Simulation summary

| compound | symmetry | case | measured | theory | result |
|---|---|---|---|---|---|
| GdIBr2 | C2/m | - | - | r2SCAN+rVV10 | formation energy -1.9 eV per atom |
| Cs2BaAu3Sn2 | R-3m | no spin | - | PBE | density 6.59 g/cm³; cohesive energy 2.76 eV/atom; states at Fermi level 0.95 per eV per atom |
| Be2SiO4 | I-42d | neutral Si vacancy, Si-rich | - | r2SCAN | formation energy 14.0 eV |
| Cu-Be compound CuBe2 | Fd-3m | (100) surface plane | - | PBE | surface energy 2.5 J/m² |
| TlAsO2 | C2/c | - | - | r2SCAN+rVV10 | formation energy -1.1 eV per atom |
| Sb2Se2S | R-3m | - | - | r2SCAN+rVV10 | net magnetic moment 0.0 μB per atom |
| strontium lanthanum gallate (SrLaGaO4) | I4mm | - | SrLaGaO4 (K2NiF4 type, I4/mmm): density = 6.388 g/cm³ | HSE06 | calculated least direct gap 5.07 eV; density 6.46 g/cm³; energy above competing phases 27 meV/atom |
| β′-CuZn | - | - | volume = 12.77 Å³/atom (diffraction) | r2SCAN | volume 12 Å³ per atom |